DFT results

Task: estimate the PBEsol result for Ba2SrIrO6 (Fm-3m) (-2% uniaxial strain along [001]) (remark: not the ground state).
Answer: volume per atom 15.3 Å3/atom
As measured, unstrained Ba2SrIrO6 (R-3m) has a volume of 15.63 Å³/atom (298 K, diffraction).